DFT results

Formula	Space group	expt.	Functional	Result
Na₆HgF₁₂	#148	-	r2SCAN	magnetization 0.18 T; spin polarization at the Fermi level -100 %
rhombohedral Y₂Fe₁₇	-	saturation moment per atom 1.768 μB (powder, 4.2 K, vibrating sample magnetometer)	r2SCAN	magnetization 1.92 T; spin polarization at the Fermi level -47 %
KNp(AsO₄)₂	#12	-	r2SCAN	magnetization 0.11 T
La4Bi3	I-43d	-	r2SCAN+rVV10	magnetization 0.13 T; spin polarization at the Fermi level -13 %
V6Fe5Ni	Immm	-	r2SCAN	magnetization 0.089 T; spin polarization at the Fermi level 3 %
Ge₂VBr₆	#12	-	r2SCAN+U+rVV10	magnetization 0.14 T
ScRu₃Ga₂	#65	-	r2SCAN	magnetization 0.10 T; spin polarization at the Fermi level -38 %
Fe5ZnAl6	Cmmm	-	r2SCAN	magnetization 0.24 T; spin polarization at the Fermi level -33 %